[r2SCAN meta-GGA] In2GaN3 (P-3m1): volume = 11.6 Å³/atom
[rigid-ion Morse (force field)] B3 zinc monoxide, uniaxial strain ε = -1.2% along [110]: volume = 11.6 Å³/atom; vs measured: unstrained ZnO (P63mc): volume 11.90 Å³/atom (298 K, diffraction)
[DFT (PBEsol)] Zr2TaC3 (I4/mmm): volume = 12.1 Å³/atom
[r2SCAN meta-GGA] rock-salt calcium monotelluride (Fm-3m), +1% (001) biaxial strain: volume = 33.1 Å³/atom; vs measured: unstrained CaTe (Fm-3m): volume 31.93 Å³/atom (diffraction)